DFT results

Q: What does HSE06 give for Ca2VO3 (Immm) (-0.8% uniaxial strain along [010])?
A: The highest zone-centre vibration of the computed cell is 517.7 cm⁻¹, the largest spin moment on one atom is 2.409 μB, the energy relative to the unstrained cell is 0.647 meV/atom and the uniaxial stress, positive in tension is -2.130 GPa.

Task: estimate the HSE06 result for ZrHf2Ru3 (P4/mmm) (on the lattice of ZrTi2Ru3).
Answer: calculated band gap 0.00 eV

Q: What does AM05 give for alpha-TiCu4?
A: The formation energy is -0.08 eV/atom.
Experimentally, TiCu4 (Pnma) has a formation enthalpy of -27.65 kJ/mol (calorimetry).

Q: What does HSE06 give for Ni7Hg (Fm-3m)?
A: The lowest optical phonon at the zone centre (negative if imaginary) is 95.37 cm⁻¹.